triclinic C8H10INO (#2)
functional: HSE06+D3
calculated bandgap energy: 3.08 eV

orthorhombic TlNa2Br3 (#71)
functional: HSE
calculated bandgap energy: 3.88 eV

Cu2Al (I4/mmm)
functional: HSE
calculated bandgap energy: 0.00 eV

C4Cl3CoO4Ge (R3), on the lattice of C4Cl3CoO4Sn
functional: rVV10
calculated bandgap energy: 2.50 eV

skippenite (Bi2Se2Te) (R-3m)
functional: HISS+SOC
calculated bandgap energy: 0.23 eV
experiment: Bi2Se2Te (alloy, R-3m): band gap = 0.25 eV (ARPES at 10-80 K)

orthorhombic Zn2PN3 (#36), +2.4% uniaxial strain along [100]
functional: DD-r2SCANH
calculated bandgap energy: 4.58 eV
experiment: unstrained Zn2PN3 (Cmc21): band gap = 3.7 eV (powder, diffuse reflectance)

orthorhombic C4H10N2O4 (#56), +2% biaxial strain in the (010) plane, other dimensions held
functional: HISS
calculated bandgap energy: 7.92 eV

orthorhombic AlGaPAs (#25)
functional: GW (G0W0@HSE06)
calculated bandgap energy: 2.18 eV

tetragonal OsCr8 (#139)
functional: LDA
calculated bandgap energy: 0.00 eV

trigonal Hf2NbCr3N6 (#156)
functional: PBEsol+DMFT
calculated bandgap energy: 0.00 eV

orthorhombic Ni2Co4WMo (#65)
functional: HSE
calculated bandgap energy: 0.00 eV

MnFeGe (Pmmn), at 8 GPa
functional: rev-vdW-DF2+SOC
calculated bandgap energy: 0.00 eV

Ca4BiSe2Cl (I4/mmm)
functional: HSE
calculated bandgap energy: 1.96 eV

monoclinic SnAl2ZnN4 (#8)
functional: GW (G0W0@HSE06)
calculated bandgap energy: 3.10 eV

rhombohedral Sn4Au2Ag (#166)
functional: optPBE-vdW
calculated bandgap energy: 0.00 eV

trigonal AlIn2As2Sb (#164), -0.5% biaxial strain in the (0001) plane
functional: HSE
calculated bandgap energy: 0.00 eV

tetragonal Ni2Co3 (#123), +0.75% biaxial strain in the (110) plane
functional: HSE03
calculated bandgap energy: 0.00 eV

triclinic C4H6N2O4 (#2), at 2 GPa
functional: HSE06+D3(BJ)
calculated bandgap energy: 4.55 eV

trigonal Au2CaSe2 (#164)
functional: revM06
calculated bandgap energy: 0.58 eV

trigonal Fr3HCl2 (#164)
functional: HLE17
calculated bandgap energy: 4.08 eV

ZnY2GeN4 (I-42m)
functional: M11
calculated bandgap energy: 7.03 eV

orthorhombic Co5WCr2 (#65)
functional: HSE
remark: doubtful: the cell isn't fully relaxed
calculated bandgap energy: 0.00 eV

monoclinic C2H6Zn (#14), at 1 GPa
functional: B3LYP
calculated bandgap energy: 5.93 eV

orthorhombic VTiO4 (#26)
functional: GGA-PBEsol
calculated bandgap energy: 0.00 eV

ReO3-type scandium(III) fluoride, -3% uniaxial strain along [110], other dimensions held
functional: HSE
calculated bandgap energy: 8.90 eV

LaHfPO6 (P312), on the lattice of LaHfSbO6
functional: HSE
calculated bandgap energy: 4.32 eV

CoPt4Ni8 (C2/m)
functional: r²SCAN
calculated bandgap energy: 0.00 eV

KAlBiH (P3m1)
functional: HSE
calculated bandgap energy: 1.32 eV

monoclinic PtZnLa2O6 (#14)
functional: r²SCAN
calculated bandgap energy: 2.04 eV

monoclinic SnZnY2O6 (#12), on the lattice of Y2ZnPtO6
functional: r2SCANh
calculated bandgap energy: 4.48 eV

tetragonal PtMnP (#129)
functional: PBEsol+DMFT
calculated bandgap energy: 0.00 eV

monoclinic Pt3SnS8 (#12), -1.2% biaxial strain in the (100) plane
functional: PBE0
calculated bandgap energy: 2.29 eV